La2PbHfO6 (R-3) (at a pressure of 3 GPa) was studied in PBEsol+SOC, where its volume per atom equals 15.5 Å3/atom.

Hf2CSi (Imm2) was studied in MACE-MPA-0 (machine-learned potential), where its volume per atom equals 14.3 Å3/atom.

brookite TiO2 (Pbca) (+1.2% biaxial strain in the (001) plane) was studied in MACE-MPA-0 (machine-learned potential), where its volume per atom equals 11.2 Å3/atom. Experimentally, unstrained TiO2 (Pbca) has a volume of 10.72 Å³/atom (diffraction).

GaInN2 (P4/nmm) was studied in PBE, where its volume per atom equals 11.6 Å3/atom.